Computed values

TlBa2NbO6 (R-3, rhombohedral) was studied in r2SCAN+rVV10, where its density equals 7.49 g/cc, its E_compound − E_competing phases equals -32 meV per atom and its cohesive energy per atom equals 5.74 eV per atom.
CsAlGe2O6 (I4_1/a, tetragonal) was studied in r2SCAN+rVV10, where its density equals 3.97 g/cc and its cohesive energy per atom equals 5.30 eV per atom.
Within r²SCAN, Te2S7 (C2) is found to have a r2SCAN high-frequency relative permittivity of 7.91.
Within r²SCAN, Zr2As (C2/m, monoclinic) is found to have a formation energy from the elements of -0.93 eV per atom.
Sc3Si2 (Pnma) (no spin) was studied in GGA-PBE, where its density equals 3.07 g/cc, its cohesive energy per atom equals 4.93 eV per atom and its density of states at the Fermi energy equals 0.95 per eV per atom.
Within r²SCAN, Na3ScO3 (R-3c, rhombohedral) is found to have a density of 3.16 g/cc and a cohesive energy per atom of 4.54 eV per atom.
Experiment gives La3Al (hexagonal, P63/mmc) a density of 5.971 g/cm³ (X-ray density). La3Al (Pnma) was studied in r²SCAN, where its density equals 5.80 g/cc, its E_compound − E_competing phases equals 98 meV per atom, its cohesive energy per atom equals 4.01 eV per atom and its density of states at the Fermi energy equals 0.96 per eV per atom.
NbReO4Cl4 (Cm, monoclinic) was studied in r2SCAN+rVV10, where its volume equals 20.4 Å3/atom.
Ba2NF (Cccm, orthorhombic) was studied in r²SCAN, where its formation energy from the elements equals -1.94 eV per atom.
cubic perovskite cesium calcium hydride was studied in r2SCANh, where its volume equals 19.5 Å3/atom.
Within r²SCAN, BaRuH8 (Cmcm, orthorhombic) is found to have a magnetization M of 0.00 μB/atom.
Within r2SCAN+U, Mn7O6Br2 (P-4m2, tetragonal) (remark: the magnetic order is undecided) is found to have a largest atom-resolved magnetic moment of 4.02 μ_B, a net magnetization of 0.24 T and an E(lowest non-FM order) − E(FM) of -157 meV per magnetic atom.
Within r2SCAN+rVV10, Cd2Mn3S5 (R3m, rhombohedral) is found to have a formation energy from the elements of -0.96 eV per atom.
HBO (R-3c) was studied in GGA-PBE, where its computed minimum direct band gap equals 6.02 eV.
Within r²SCAN, D019 Fe3Sn (P6_3/mmc, hexagonal) is found to have a formation energy from the elements of 0.06 eV per atom.
Within r2SCAN+U+rVV10, SrMn2O4 (C222_1, orthorhombic) is found to have a largest atom-resolved magnetic moment of 3.29 μ_B, a net magnetization of 0.00 T and an E(lowest non-FM order) − E(FM) of -21 meV per magnetic atom.
Mg4Co2TiO8 (I4/mmm, tetragonal) was studied in r2SCAN+U, where its maximum altermagnetic spin splitting equals 0.33 eV, its mean altermagnetic spin-splitting energy ⟨ΔE⟩ equals 0.066 eV and its energy by which the lowest altermagnetic ordering is favored over its best non-AM competitor equals 21.9 meV per magnetic atom.
TiVO4 (C222_1, orthorhombic) was studied in r2SCAN+U, where its formation energy from the elements equals -2.85 eV per atom.
C15 ScFe2 was studied in GGA-PBE, where its density equals 6.19 g/cc, its E_compound − E_competing phases equals -115 meV per atom, its cohesive energy per atom equals 4.93 eV per atom and its density of states at the Fermi energy equals 0.78 per eV per atom.
Within r2SCAN+D4, LiBiAc2I6 (Cm, monoclinic) is found to have a formation energy from the elements of -1.52 eV per atom.
Within r²SCAN, Pd2AgGa (I4/mmm) is found to have a volume of 15.2 Å3/atom.
Hf7Sn3O20 (P2/c, monoclinic) was studied in r2SCANh, where its computed band gap equals 4.11 eV.
V2Mo3Zn8Al7 (I4/mmm, tetragonal) was studied in r²SCAN, where its formation energy from the elements equals -0.21 eV per atom.
Within a study of an altermagnet's splitting in HSE06 (with r2SCAN+U+rVV10's k-mesh correction), manganese dichloride (MnCl2) (Pnnm, orthorhombic) is found to have an average altermagnetic spin splitting (HSE06) of 0.102 eV.
ZrPt4 (P4/m) was studied in GGA-PBE, where its formation energy from the elements equals -0.83 eV per atom.
YCo2Ru2B4 (Pmmn, orthorhombic) was studied in r²SCAN, where its bulk modulus B_0 equals 244 GPa.
TlAgS2 (Pmc2_1, orthorhombic) was studied in HSE, where its magnetization M equals 0.00 μB/atom.
KF3 (R-3m) was studied in r²SCAN, where its r2SCAN high-frequency relative permittivity equals 2.01.
Within r²SCAN, LaNi2Zn2 (I4/mmm, tetragonal) is found to have a magnetization M of 0.00 μB/atom.
Na3Ni2O4I (P2_1/m, monoclinic) was studied in r²SCAN, where its formation energy from the elements equals -1.30 eV per atom.
As measured, ZnV2O6 (C2) has a volume of 11.07 Å³/atom (diffraction). Within r2SCAN+U, zinc metavanadate (ZnV2O6) (I4/mmm, tetragonal) is found to have a volume of 27.1 Å3/atom.
Fe3TiO6 (P1, triclinic) was studied in r2SCAN+U, where its magnetization M equals 0.40 μB/atom.